Simulation summary

PBEsol gives Ag2BaSiSe4 (#121) (remark: without LO-TO splitting) a highest zone-center phonon of 404 cm⁻¹.
vdW-DF-cx gives AgIr2Sc3 (#65) a density of states within about 0.2 eV of the Fermi level of 0.531 states/eV per atom.
rVV10 predicts that SnSb2Te4 (#166) (+1.2% biaxial strain in the (0001) plane) (remark: without LO-TO splitting) has a highest zone-center phonon of 149 cm⁻¹. In the lab, unstrained SnSb2Te4 (rhombohedral septuple-layer, R-3m) shows a highest zone-centre phonon of 162.4 cm⁻¹ (single crystal, 300 K, Raman).
PBEsol gives Sn2PbMgTe4 (#10) (+3% biaxial strain in the (001) plane) an energy relative to the unstrained cell of 9.807 meV/atom and a mean in-plane stress, positive in tension of 1.704 GPa.
r2SCAN predicts that ordered Ta0.5Nb0.5WMo4 (#2) (+1.2% biaxial strain in the (100) plane) has a volume of 16 Å³ per atom.
MS1 predicts that Sb2OSeS (#1) has an electron effective mass of 0.32 electron masses.
r²SCAN+rVV10 predicts that W3Te5O (#8) has a calculated band gap of 0.9 eV.
HSE06 predicts that CrB-type ScSi (#63) (-2% uniaxial strain along [010]) (remark: without LO-TO splitting) has a highest zone-center phonon of 409 cm⁻¹.
HSE06 predicts that NiRuP (#216) has a calculated band gap of 0.0 eV.
SevenNet-l3i5 (machine-learned potential) gives AgNaTe (#194) an elastic constant C44 of 7.50 GPa, a Poisson's ratio (Hill average) of 0.343, a longitudinal speed of sound in a polycrystal of 2.875 km/s, a transverse speed of sound in a polycrystal of 1.407 km/s and an elastic Debye temperature of 156.7 K.
r2SCAN gives Au5Pt (#65) (remark: without LO-TO splitting) a highest zone-center phonon of 150 cm⁻¹.
r2SCAN gives MgBeO2 (Pmc21) a highest zone-centre vibration of the computed cell of 840.8 cm⁻¹ and an energy of mixing from BeO and MgO in the P63mc structure of 80.22 meV/atom.
HSE06 predicts that NaHSe (#166) has a lattice constant a of 4.677 Å, a lattice constant c of 18.67 Å, a density of 2.902 g/cm³ and a mean distance to the nearest neighbour of 1.946 Å.
PBEsol predicts that Ti3SnCGe3 (#156) has a volume of 18 Å³ per atom.
PBEsol gives Hg2Cd3 (C2/m) a density of 11.21 g/cm³, a mean distance to the nearest neighbour of 2.859 Å, a lattice constant a of 9.318 Å, a lattice constant b of 4.073 Å, a lattice constant c of 6.910 Å and a β of the conventional cell of 123.4 °.
LDA predicts that GaSc4YN6 (#164) (remark: doubtful: the gap is so narrow that the bands may be crossed or inverted) has a calculated smallest direct gap of 0.949 eV.
HSE06 gives CoYSi (#129) (remark: doubtful: it relaxed to a cell whose proportions differ from the given one's by over 8%) a volume of 18 Å³ per atom.
r2SCAN predicts that AlTi3Ru2 (#38) has a mean distance from Ti to its 14 nearest neighbours of 2.885 Å.
PBEsol predicts that Mo3TaNb4 (#123) has a phonon-limited resistivity at 300 K of 7 μΩ cm.
PBEsol predicts that Hg6S2SeTe3 (#156) has a lowest optical phonon at the zone centre (negative if imaginary) of 12.91 cm⁻¹.
HSE06 gives EuFCl (#129) a largest spin moment on one atom of 6.879 μB.
HSE12+SOC gives CoRuSrAs2 (#119) a density of states within about 0.2 eV of the Fermi level of 0.248 states/eV per atom.
r2SCAN predicts that AlScO3 (#26) has a density of 3.958 g/cm³, a mean distance to the nearest neighbour of 1.865 Å, a lattice constant a of 3.256 Å, a lattice constant b of 5.678 Å, a lattice constant c of 5.444 Å and a mean distance from the Sc site to its 8 nearest neighbours of 2.263 Å. In the lab, AlScO3 (perovskite, Pnma) shows a density of 4.28 g/cm³.
PET-OMat-S (machine-learned potential) gives Ir2ZnAl (P4/mmm) a lowest optical phonon at the zone centre (negative if imaginary) of 103.2 cm⁻¹.